{"compound": "Ta4CN", "space_group": "C2/m", "system": "neutral antisite nitrogen on the carbon sublattice (N_C), 36-atom cell", "method": "r2SCAN+SOC", "electronic DOS in a window of about ±0.4 eV centered on the Fermi energy [states/eV per atom]": 0.381}
{"compound": "CoTl2GeO6", "space_group": "R3", "system": "Pb substituting for Tl (site 2 of 2), 1 in 8", "method": "HSE06", "electronic DOS in a window of about ±0.4 eV centered on the Fermi energy [states/eV per atom]": 0.059, "spin polarization around the Fermi energy [%]": -40.58, "net spin magnetic moment per cell [μB]": 13, "maximum local spin moment [μB]": 2.702}
{"compound": "La2Pd4Pt2Ga", "space_group": "C2/m", "method": "LDA", "electronic DOS in a window of about ±0.4 eV centered on the Fermi energy [states/eV per atom]": 0.365}
{"compound": "Hf2CoNi3Si4", "space_group": "P-4m2", "system": "neutral missing hafnium atom (V_Hf), 40-atom cell", "method": "r2SCAN", "electronic DOS in a window of about ±0.4 eV centered on the Fermi energy [states/eV per atom]": 0.505, "spin polarization around the Fermi energy [%]": 3.89, "net spin magnetic moment per cell [μB]": 4.426, "maximum local spin moment [μB]": 0.918}
{"compound": "HfTiMoSi6", "space_group": "P2", "system": "neutral antisite molybdenum on the hafnium sublattice (Mo_Hf), 36-atom cell", "method": "BEEF-vdW", "electronic DOS in a window of about ±0.4 eV centered on the Fermi energy [states/eV per atom]": 0.308}
{"compound": "NbW2C3", "space_group": "P-6m2", "system": "boron on the carbon site (B_C) (next to 6 W), 1 in 12", "method": "N12", "electronic DOS in a window of about ±0.4 eV centered on the Fermi energy [states/eV per atom]": 0.456}
{"compound": "Ba2TiTaO6", "space_group": "Fm-3m", "method": "LDA", "remark": "doubtful", "electronic DOS in a window of about ±0.4 eV centered on the Fermi energy [states/eV per atom]": 0.220}
{"compound": "Y6AuAg5", "space_group": "P2/m", "system": "zinc on the gold site (Zn_Au), 1 in 4", "method": "HISS", "electronic DOS in a window of about ±0.4 eV centered on the Fermi energy [states/eV per atom]": 0.523}
{"compound": "Fe3Co2Ni7", "space_group": "Pmmm", "method": "WC", "electronic DOS in a window of about ±0.4 eV centered on the Fermi energy [states/eV per atom]": 0.818, "spin polarization around the Fermi energy [%]": -47.21, "maximum local spin moment [μB]": 2.701}
{"compound": "RuCo2Ni2RhAl6", "space_group": "Pmm2", "method": "BLYP", "electronic DOS in a window of about ±0.4 eV centered on the Fermi energy [states/eV per atom]": 0.404, "spin polarization around the Fermi energy [%]": 0.73, "maximum local spin moment [μB]": 0.487}
{"compound": "YPdAl5", "space_group": "P4/mmm", "system": "neutral antisite palladium on the aluminum sublattice (Pd_Al) (12-fold site), 28-atom cell", "method": "PBEsol", "electronic DOS in a window of about ±0.4 eV centered on the Fermi energy [states/eV per atom]": 0.277}
{"compound": "La4Ni3O8", "space_group": "I4/mmm", "system": "Ti substituting for Ni (site 1 of 2), 1 in 6", "method": "r2SCAN", "electronic DOS in a window of about ±0.4 eV centered on the Fermi energy [states/eV per atom]": 0.123, "spin polarization around the Fermi energy [%]": 1.58, "net spin magnetic moment per cell [μB]": 5.772, "maximum local spin moment [μB]": 1.140}
{"compound": "Sr2CuGa", "space_group": "R3m", "system": "calcium on the strontium site (Ca_Sr) (site 1 of 2), 1 in 14", "method": "r2SCAN", "electronic DOS in a window of about ±0.4 eV centered on the Fermi energy [states/eV per atom]": 0.740}
{"compound": "Mg2In4Ga", "space_group": "P1", "system": "Si substituting for In (site 8 of 8), 1 in 16", "method": "LDA", "electronic DOS in a window of about ±0.4 eV centered on the Fermi energy [states/eV per atom]": 0.411}
{"compound": "Pd3Cu2In", "space_group": "C2/m", "system": "Sn substituting for In, 1 in 6", "method": "HSE06", "electronic DOS in a window of about ±0.4 eV centered on the Fermi energy [states/eV per atom]": 0.235}
{"compound": "RuRhCoAl3", "space_group": "P4mm", "method": "optB88-vdW", "electronic DOS in a window of about ±0.4 eV centered on the Fermi energy [states/eV per atom]": 0.404}
{"compound": "PdAu3Cu2In3", "space_group": "P-62m", "method": "r2SCAN+SOC", "electronic DOS in a window of about ±0.4 eV centered on the Fermi energy [states/eV per atom]": 0.307}
{"compound": "Y3GaN", "space_group": "R-3m", "system": "silicon on the gallium site (Si_Ga), 1 in 7", "method": "r2SCAN", "electronic DOS in a window of about ±0.4 eV centered on the Fermi energy [states/eV per atom]": 0.391}
{"compound": "Sc3Ni2Ga", "space_group": "P4/mmm", "system": "manganese on the nickel site (Mn_Ni), 1 in 8", "method": "HSE06", "electronic DOS in a window of about ±0.4 eV centered on the Fermi energy [states/eV per atom]": 0.445}
{"compound": "Nb5MoSn2", "space_group": "P-4m2", "method": "PBEsol", "electronic DOS in a window of about ±0.4 eV centered on the Fermi energy [states/eV per atom]": 0.999}
{"compound": "Ag12Zn3Ga", "space_group": "P4/mmm", "system": "neutral missing silver atom (V_Ag) (site 1 of 5), 32-atom cell", "method": "r2SCAN+SOC", "electronic DOS in a window of about ±0.4 eV centered on the Fermi energy [states/eV per atom]": 0.271}
{"compound": "CaFeO3", "space_group": "Pnma", "observed": "ordered moment 3.5 μB (for Fe, the larger of two Fe moments, in a spiral model, at 15 K, by neutron diffraction, on a powder)", "method": "HSE06", "electronic DOS in a window of about ±0.4 eV centered on the Fermi energy [states/eV per atom]": 0.080, "spin polarization around the Fermi energy [%]": 99.99, "maximum local spin moment [μB]": 3.611}
{"compound": "Ni2AlO4", "space_group": "I41/amd", "system": "neutral boron in an interstitial position (B_i), 28-atom cell", "method": "r2SCAN", "electronic DOS in a window of about ±0.4 eV centered on the Fermi energy [states/eV per atom]": 0.298, "spin polarization around the Fermi energy [%]": 27.81, "net spin magnetic moment per cell [μB]": 15.01, "maximum local spin moment [μB]": 1.641}
{"compound": "Mg2Sc2Au2AgZn", "space_group": "P-4m2", "system": "neutral missing scandium atom (V_Sc), 32-atom cell", "method": "HSE06", "electronic DOS in a window of about ±0.4 eV centered on the Fermi energy [states/eV per atom]": 0.446}